Simulation summary

r2SCAN+D3(BJ) run on NbTe2 (space group P63/mmc) finished: electronic density of states near the Fermi level (within about 0.4 eV) = 0.632 states/eV per atom
r²SCAN run on Ag3AlF8 (space group C222), +2% uniaxial strain along [100], other dimensions held finished: avg. NN distance rNN = 1.953 angstrom, smallest first-neighbour distance of fluorine = 1.792 angstrom, maximum distance from F to its first-shell neighbors = 2.118 angstrom
SOGGA run on CaAgAs2 (space group P4/nmm) finished: electronic density of states near the Fermi level (within about 0.2 eV) = 0.578 states/eV per atom
r²SCAN run on BaBiO3 (barium bismuthate) (space group Pm-3m) finished: electronic density of states near the Fermi level (within about 0.2 eV) = 0.153 states/eV per atom
HSE run on FeIr2 (space group P-3m1), spins parallel finished: electronic density of states near the Fermi level (within about 0.4 eV) = 0.631 states/eV per atom, DOS spin polarization near EF = -2.99 %, largest local spin magnetic moment μ_spin = 3.277 μ_B
GGA-PBEsol run on Hf4ZrTiN4O6 (space group Cm), at 4 GPa finished: median ħω of optical transitions = 6.586 eV
rev-vdW-DF2 run on Pt2ZnGe2 (space group P-3m1) finished: electronic density of states near the Fermi level (within about 0.2 eV) = 0.424 states/eV per atom
LDA run on MgAuAs (space group P63/mmc) finished: formation enthalpy = -0.20 eV per atom
GW (G0W0@HSE06) run on Al3B3N3SbP2 (space group P31m), +0.75% biaxial strain in the (0001) plane finished: computed minimum direct band gap = 1.752 eV, median ħω of optical transitions = 6.931 eV
r2SCAN+D3(BJ)-ATM run on RbI (rubidium iodide) (space group R3m) finished: computed minimum direct band gap = 4.375 eV [measured: RbI (rocksalt, Fm-3m): band gap 6.1 eV]
HSE06+D3 run on rhombohedral antimony telluride, +2.4% shear strain between [11-20] and [1-100] finished: computed minimum direct band gap = 0.311 eV, energy relative to the unstrained structure = 1.721 meV per atom, shearing stress = 0.714 GPa
r²SCAN run on Ba3SrAu2O (space group C2/m), -0.5% uniaxial strain along [010] finished: computed energy band gap = 0.00 eV